Computed values

Experimentally, Ag (Fm-3m) has a = 4.08 Å (photographic X-ray diffraction) and a density of 10.5 g/cm³ (cubic close-packed). When Ag in Fm-3m is calculated with r²SCAN, the lattice constant a is 4.105 Å, the density is 10.36 g/cm³, the mean distance to the nearest neighbour is 2.902 Å, the shortest distance from Ag to its first shell of neighbours is 2.902 Å and the longest distance from Ag to its first shell of neighbours is 2.902 Å.